rhombohedral TiTa<sub>8</sub>Sn in R3m, No. 160 by r2SCAN meta-GGA => magnetic moment per atom 0.05 Bohr magnetons per atom
PbHg3Ti4O12 in Im-3 by Meep, on r2SCAN with the gap of HSE06 => metalens zone efficiency at 633 nm 74 %
monoclinic ordered Mg<sub>0.75</sub>Cd<sub>0.25</sub>Sb in P2<sub>1</sub>, No. 4, temperature: 300, bands: hse06, carriers: electrons, doping: 19 by AMSET without the carriers' screening of phonons (r2SCAN's bands fitted to HSE06's, with spin-orbit coupling) => electron mobility at room temperature (AMSET) 229 cm2/V·s, AMSET electron mobility along the second-best axis at room temperature 244 cm2/V·s, fraction of electron scattering due to polar phonons in the pure crystal at room temperature 98 %, polar optical phonon scattering rate of electrons in the pure crystal at room temperature 26.4 per ps, μ<sub>n</sub> from AMSET at room temperature and 10¹⁹ electrons/cm³ 173 cm2/V·s, σ (AMSET, n<sub>e</sub> = 10¹⁹ cm⁻³, T = 300 K) 276 S/cm
(1 1 0) orthorhombic MoB<sub>4</sub> surface in Immm, No. 71 by r2SCAN meta-GGA => vacuum work function 5.12 eV
cubic YSc<sub>3</sub>O<sub>6</sub> in Ia-3, No. 206 by HSE06 hybrid DFT => volume per atom 12.6 A^3/atom
orthorhombic Cs<sub>4</sub>BiZnInTe<sub>3</sub> in Pma2, No. 28 by HSE06 hybrid DFT => calculated energy gap 1.64 eV
ZrSe2S in P21/m by r2SCAN+rVV10 => crystallographic density D<sub>x</sub> 5.13 g cm⁻³, energy above the convex hull of competing phases -14 meV atom⁻¹, cohesive energy per atom 4.95 eV/atom
hexagonal Cu<sub>2</sub>Te in P6<sub>3</sub>/mmc, No. 194 by r2SCAN meta-GGA => magnetic moment per atom 0.00 Bohr magnetons per atom
WMoSe4 in P-6m2 by HSE06+D3 => calculated energy gap 1.15 eV [experiment: Mo0.5W0.5Se2 (monolayer, P63/mmc): optical gap = 1.57 eV (monolayer, 300 K, photoluminescence)]
monoclinic Si<sub>3</sub>P<sub>4</sub> in C2/m, No. 12 by r2SCAN meta-GGA => volume per atom 24.2 A^3/atom
ordered AgBe3Ga0.5Al0.5O5 in P-3m1 by r2SCAN meta-GGA => maximum directional lattice thermal conductivity at room temperature from the Boltzmann transport equation with r2SCAN 70.34 W/(m·K)
(3 3 1) pyrochlore Gd<sub>2</sub>Ti<sub>2</sub>O<sub>7</sub> surface by r2SCAN meta-GGA => surface energy σ 1.25 J/m²